Calculated properties

Q: What does rev-vdW-DF2 give for orthorhombic CuGaO2 (copper gallium oxide) (Cmc2_1, orthorhombic) (+1.5% biaxial strain in the (001) plane)?
A: The V/N is 12.2 Å3/atom.
When unstrained CuGaO2 (R-3m) is measured, the volume is 11.32 Å³/atom (diffraction).

Q: What does vdW-DF2 give for monoclinic ordered Li2Si0.5Ge0.5O3 (Cm, monoclinic) (+1.2% uniaxial strain along [001])?
A: The electron effective mass is 0.64 m₀.

Q: What does GW (G0W0 from PBEsol) give for cubic ordered In0.75Al0.25P (P-43m, cubic) (+2.4% biaxial strain in the (001) plane)?
A: The calculated lowest direct bandgap is 1.426 eV.
In experiments on In0.75Al0.25P (alloy, P63mc), the band gap is 2.05 eV (nanostructure, 300 K, cathodoluminescence).

Task: estimate the PBEsol result for hexagonal Au6CSi2 (P-62m, hexagonal).
Answer: crystallographic density Dx 14.19 g/cc, cell parameter a 7.797 angstrom and unit-cell parameter c 2.778 angstrom